Computed values

compound; space group; system; measured; functional; remark; result
BSi2As; I-42d; (110) surface, 3.6 Å film; -; TASK; -; IP 4.91 eV
Ta3Pt4; I4/mmm, #139; (110) facet, 4.7 Å thick; -; HSE; doubtful; DOS within ~0.2 eV of EF 0.473 states/eV per atom
willemite (zinc orthosilicate); -; substitutional antimony impurity at the zinc site (site 2 of 2), on 1 of 12 sublattice sites; -; HSE; doubtful: it includes the strain energy of another functional's geometry; ΔE_sub 4.32 eV
Y2IrSi2; P4/mbm, #127; (100) facet, 6.4 Å thick; -; HISS+SOC; -; work function Φ 3.49 eV
ScTi2N2; Immm, #71; -; -; PET-MAD-S 1.6 (machine-learned potential); without LO-TO splitting; maximum zone-center phonon frequency (no LO-TO splitting) 570 cm-1
potassium hydride (KH); Fm-3m, #225; -; volume = 23.15 Å³/atom (diffraction); CHGNet 0.3.0 (machine-learned potential); -; mean atomic volume 23.9 Å^3/atom
Ir5ZnAl4; P4/mmm; (101) surface, 11.7 Å film; -; r²SCAN+D3(BJ); -; surface energy γ 3.46 J m⁻²
HfTiIr2Co2Zn2; P-4m2, #115; neutral zinc-on-hafnium antisite, 32 atoms per supercell, pure elements as reference; -; r²SCAN+SOC; doubtful: it includes the strain energy of another functional's geometry; formation energy 2.00 eV
YIr2P2; P4/nmm, #129; (100) facet, 6.1 Å thick; -; TASK; -; work function Φ 3.83 eV
Ti6O; Cmmm, #65; (100) facet, 8.8 Å thick; -; vdW-DF-cx; -; work function Φ 3.66 eV
Ru4Co; R-3m, #166; -; -; PET-OMat-S (machine-learned potential); -; "elastic stiffness c44 130.9 GPa; ν (Hill average) 0.254; aggregate compressional wave velocity VP 6.274 km/s; polycrystalline transverse sound velocity 3.603 km/s; Debye temperature from elastic constants 502.8 K"
Ti2VSe6; C2/m, #12; -; -; rVV10; -; "DOS within ~0.4 eV of EF 0.497 states/eV per atom; spin polarisation of the electronic states near the Fermi level 43.05 %; GH 14.47 GPa; polycrystalline Young's modulus (Hill) 38.31 GPa; largest on-site spin moment 1.106 μB; ν (Hill average) 0.323"
Hg6SSe2Te3; P1, #1; -; -; HSE; -; calculated ε(lowest unoccupied) − ε(highest occupied) 0.022 eV
Pd3Au3In2; Pmmm, #47; -; -; r²SCAN; -; mean atomic volume 17.1 Å^3/atom
ScIn2Ga2N5; Cm; -; -; r²SCAN+SOC; -; me* 0.21 m0
Sc2GeS; R-3m, #166; substitutional chlorine impurity at the sulfur site, on 1 of 7 sublattice sites; -; r²SCAN; -; ΔE_sub 0.81 eV
Ir4Al; I4/m; (101) surface, 9.7 Å film; -; DFT-LDA; -; DOS within ~0.2 eV of EF 0.922 states/eV per atom
BiInS3; Pnma, #62; (001) facet, 6.5 Å thick; BiInS3 (Pnma): band gap = 1.3 eV (film, 500 nm, optical absorption); HISS; -; calculated lowest direct bandgap 3.202 eV
Li4SrBi2; R-3m, #166; (11-20) facet, 9.5 Å thick; -; r²SCAN+rVV10; -; surface energy γ 0.71 J m⁻²
LaNbSi3; P6_3/mmc, #194; (11-20) facet, 9.3 Å thick; -; r²SCAN; -; "nearest-neighbor distance averaged over all atoms 2.547 Å; slab thickness between the outermost nuclei 8.593 Å; minimum interatomic distance 2.344 Å"
ZrFe2Al; Immm; -; -; MACE-MPA-0 (machine-learned potential); -; incompressibility 133 GPa
RhCu5; Cmmm, #65; (100) facet, 5.5 Å thick; -; GGA-PBEsol; -; DOS within ~0.2 eV of EF 0.815 states/eV per atom
Ti2Nb5Mo; I4/mmm, #139; substitutional hafnium impurity at the niobium site (14-fold site), on 1 of 20 sublattice sites; -; GGA-PBEsol; -; DOS within ~0.4 eV of EF 1.442 states/eV per atom
Ca2Sn2SeS3; I4/mmm, #139; -; -; PET-MAD-S 1.6+D3(BJ) (machine-learned potential); -; incompressibility 59 GPa
Ga3NPAs; Imm2, #44; (010) facet, 7.4 Å thick; -; DFT-LDA; -; CBM depth below vacuum 4.89 eV
SnSi7C2; Cm, #8; neutral silicon vacancy (site 7 of 7), 30 atoms per supercell, pure elements as reference; -; TPSS; doubtful: it includes the strain energy of another functional's geometry; formation energy 2.08 eV
Mg2SiGeO6; C2/m, #12; -; -; r²SCAN; -; mean atomic volume 8.6 Å^3/atom
Ti6Ga2O; Fm-3m, #225; neutral interstitial oxygen, 36 atoms per supercell, pure elements as reference; -; MACE-MPA-0 (machine-learned potential); -; formation energy -3.47 eV
LaY3Te4; Cmmm; neutral N interstitial, 48-atom cell, from the pure elements; -; rev-vdW-DF2; doubtful: it includes the strain energy of another functional's geometry; formation energy -2.55 eV
Y4Si3Ge3; Cm; -; -; PET-OMAD-S (machine-learned potential); -; "GH 55.37 GPa; polycrystalline Young's modulus (Hill) 135.3 GPa; maximum zone-centre phonon frequency ω_max of the modelled cell 384.2 cm-1; mixing enthalpy with respect to Immm Y2Ge3 and Immm Y2Si3 1.475 meV/atom; ν (Hill average) 0.222; aggregate compressional wave velocity VP 5.375 km/s"
SnGe5SeTe5; P1, #1; substitutional copper impurity at the tin site, on 1 of 4 sublattice sites; -; GGA-PBEsol; doubtful: the cells may differ in a second way, such as a distortion that only some of them made, so their differences needn't come from the stated change; mean dopant–neighbour distance over the 6 closest atoms 2.888 Å
Mg9Si5; P6_3/m, #176; substitutional lead impurity at the magnesium site (4-fold site), on 1 of 18 sublattice sites; -; BEEF-vdW; -; ΔE_sub 1.52 eV